[r2SCAN] MgPdCu (Pnma, orthorhombic): volume = 14.5 Å3/atom
[r2SCAN+rVV10] La3ScAs4 (R3m, rhombohedral): volume = 27.0 Å3/atom
[r2SCAN] Zr2Ge (I4/mcm, tetragonal): K0 = 127 GPa
[r2SCAN+rVV10] HgIn2S4 thiospinel: volume = 23.1 Å3/atom [observed: volume 22.57 Å³/atom (diffraction)]